First-principles data

Compound & Space group & System & Method & Average volume per atom [A^3/atom] & lab value \\
\hline
Zr4Cu2In5 & P2/m & - & DFT-r2SCAN & 20 & - \\
CaIrSn & Pnma & - & r2SCAN+rVV10 & 21 & - \\
La$_{2}$PdGa$_{3}$ & Fmmm & - & r2SCAN+rVV10 & 23 & - \\
Cr$_{2}$Mn$_{3}$Ga & P4/mmm & - & DFT-r2SCAN & 14 & - \\
Sc$_{3}$MgIr$_{2}$ & P4/mmm & - & DFT-r2SCAN & 19 & - \\
Fe8Co2Ge & C2/m & - & DFT-r2SCAN & 12 & - \\
NbSe$_{5}$ & Cmcm & - & vdW-DF3-opt2 & 25 & - \\
zinc-blende BePo & F-43m & - & DFT-r2SCAN & 25 & - \\
PtAs & Cmc2$_{1}$ & no spin & DFT-r2SCAN & 18 & - \\
HgP & R$\bar{3}$m & - & r2SCAN+rVV10 & 23 & - \\
Cd$_{6}$MnO$_{8}$ & Fm$\bar{3}$m & - & r2SCAN+U & 13 & - \\
Mo$_{2}$RuB$_{2}$ & Pnnm & - & DFT-r2SCAN & 11 & - \\
rosiaite-type strontium metaantimonate & - & - & r2SCANh & 14 & volume 14.35 Å³/atom (294 K, diffraction) \\
Ti$_{5}$Te$_{4}$ & I4/m & - & DFT-r2SCAN & 23 & volume 21.65 Å³/atom (diffraction) \\
Y2Sc2Tl2O & I4/mmm & - & DFT-HSE06 & 22 & - \\
C15 ScAl2 & Fd-3m & - & DFT-r2SCAN & 18 & - \\
Mn$_{3}$Se$_{2}$S$_{4}$ & P3m1 & - & DFT-r2SCAN & 20 & - \\
Ag$_{2}$Mo$_{3}$Te$_{3}$O$_{16}$ & C2 & - & DFT-r2SCAN & 14 & volume 14.22 Å³/atom (293 K, diffraction) \\
Rb$_{2}$Mg$_{5}$Ga$_{3}$ & I4/mmm & - & DFT-r2SCAN & 28 & - \\
Sr$_{12}$Al$_{14}$O$_{33}$ (S12A7) & I$\bar{4}$ & - & DFT-HSE06 & 16 & - \\
Mg4In5Al & P4/m & - & DFT-r2SCAN & 23 & - \\
PbSc$_{2}$Te$_{4}$ & C2/m & - & r2SCAN+rVV10 & 33 & - \\
Fe2Ni9Sb & P4/mmm & - & DFT-r2SCAN & 11 & - \\
Hf$_{6}$PtSb$_{2}$ & P$\bar{6}$2m & - & DFT-r2SCAN & 21 & - \\
PdAu$_{3}$ & I4/mmm & - & r2SCAN+rVV10 & 17 & - \\
Hf3Si2 & P4/mbm & - & DFT-r2SCAN & 18 & - \\
MgSc$_{2}$S$_{3}$ & I4/mmm & - & DFT-r2SCAN & 18 & - \\
TaB (tantalum monoboride) & Cmcm & - & DFT-r2SCAN & 11 & volume 11.21 Å³/atom (diffraction) \\
La$_{2}$W$_{2}$O$_{9}$ & P2$_{1}$/c & - & DFT-r2SCAN & 13 & La2W2O9 (P-1): volume 13.37 Å³/atom (293 K, diffraction) \\
InSeCl (indium selenide chloride) & Pmmn & - & HSE06+D3 & 25 & - \\
CoIn$_{8}$ & P4/nbm & - & DFT-r2SCAN & 25 & - \\
AgInGeSe$_{4}$ & I$\bar{4}$ & - & HSE06+D3 & 25 & - \\